Task: estimate the hybrid DFT (HSE06) result for Ni3Au3Ga2 (space group Pmmm).
Answer: volume per atom 14 Å³ per atom

Q: What does r2SCAN+rVV10 give for BN (space group P-6m2, no. 187) (+2% [1-100] uniaxial strain)?
A: The volume per atom is 9 Å³ per atom.
In experiments on unstrained BN (F-43m), the volume is 5.91 Å³/atom (diffraction).